Simulation summary

CrIrGa2 (Fm-3m)
functional: DFT (PBEsol)
net magnetic moment: 0.7 μB per atom

Zr5Pb3 (P63/mcm)
functional: DFT (r2SCAN)
density of states within about 0.4 eV of the Fermi level: 0.643 states/eV per atom

BaPtAuBi2 (P21/m), (100) surface, 10.0 Å film
functional: MVS
calculated band gap: 0.0 eV

layered perovskite distrontium ruthenate
functional: DFT (LDA)
volume: 13 Å³ per atom
expt.: volume 13.55 Å³/atom (100 K, diffraction)